First-principles data

compound	space group	system	functional	remark	result	expt.
Li6O2ClBr	No. 123	+2% biaxial strain in the (001) plane, other dimensions held	DFT-r2SCAN	doubtful	directionally averaged hole effective mass (harmonic mean) 1.231 m₀	-
Pb2HfTiO6	No. 123	-	DFT-PBE	-	effective mass of electrons 0.28 m₀	-
Zr2N2S	P63/mmc	-1.5% uniaxial strain along [1-100]	DFT-r2SCAN	-	total (electronic + ionic) dielectric constant 22	-
NiAs-type IrSn	-	-	PW91	-	atomic volume 20 Å^3/atom	volume 19.05 Å³/atom (diffraction)